Computed values

| crystal | symmetry | method | shear modulus [GPa] | Young's modulus [GPa] | measured |
|---|---|---|---|---|---|
| wurtzite HgSe | P63mc | r2SCAN+rVV10 | 12 | 34 | HgSe (F-43m): shear modulus 14.8 GPa (isotropic average of measured elastic constants) |
| SrFeN2 | P-1 | r2SCAN meta-GGA | 26 | 70 | - |
| Fe8Pt | I4/mmm | r2SCAN meta-GGA | 72 | 192 | - |
| Ca2Rh3Ga | R-3m | r2SCAN meta-GGA | 48 | 127 | - |
| La4O | Pm-3m | r2SCAN meta-GGA | 23 | 58 | - |
| calcite-type CrBO3 | - | r2SCAN+U | 125 | 315 | - |
| AcPtAl3 | I4mm | r2SCAN meta-GGA | 48 | 123 | - |
| Ca6TiO8 | Fm-3m | r2SCAN+rVV10 | 80 | 195 | - |